β-Li₃PO₄, under uniaxial strain of -3% in the [100] direction | PBEsol | volume 9.5 Å³ per atom [measured: unstrained Li3PO4 (Pmn21): volume = 9.72 Å³/atom (diffraction)]
Au4Pd4Ge in I4/mmm | OFR2 | volume 15.9 Å³ per atom
LaRuPtSi₂ in P4/nmm | PBEsol | volume 17.5 Å³ per atom
GeSi₂O₆ in C222 | PET-OMAD-S (machine-learned potential) | volume 14.7 Å³ per atom
C₄H₆N₂O₄ in P1̄, pressurized to 1 GPa | r²SCAN+D3(BJ) | volume 8.3 Å³ per atom [measured: C4H6N2O4 (P-1) at ambient pressure: volume = 9.08 Å³/atom (150 K, diffraction)]
Y₂O₂Te in I4/mmm | r²SCAN | volume 19.2 Å³ per atom
Li₂SrAsP in I4mm | vdW-DF-C09 | volume 19.2 Å³ per atom
ordered In₀.₂₅Ga₀.₇₅S in R3m, pressurized to 2 GPa | PET-OMAD-S+D3(BJ) (machine-learned potential) | volume 20.4 Å³ per atom